Simulation summary

Formula & Space group & Case & Functional & Remark & Calculated smallest direct gap [eV] & measured \\
\hline
ordered W$_{0.5}$Mo$_{0.5}$Se$_2$ & P$\bar{6}$m2, no. 187 & ε$_{biax}$ = +2.4% in the (0001) plane, all other strains zero & PBE0@PBE & doubtful: the step to a band edge, which was taken from another method's bands, may not hold here & 2.389 & unstrained W0.5Mo0.5Se2 (alloy, P63/mmc): smallest direct gap 1.6 eV (80 K, reflectance) \\